Compound	Symmetry	lab value	Theory	V/N [Å³/atom]
CsCuCl2	I-4m2	-	r²SCAN+rVV10	26
Cu2TiGa	Fm-3m	-	r²SCAN+rVV10	13
LiCuSb	F-43m	-	PBEsol	18
Ag4Hf3S8	P4_332	-	r2SCAN	21
SrSnBi2	P4/mmm	-	r2SCAN	31
B4P4N4Se3	C2/m	-	r2SCAN	21
PbP	P-3m1	-	LDA	27
Ti2O2N	P-3m1	-	r²SCAN+rVV10	10
YPtBi	F-43m	-	r2SCAN	25
Y20Al19B18	P-3m1	-	r2SCAN	17
PuB6	Pm-3m	volume 10.14 Å³/atom (diffraction)	r2SCAN	10
K2Lu2HfO6	C2/m	-	r²SCAN+rVV10	16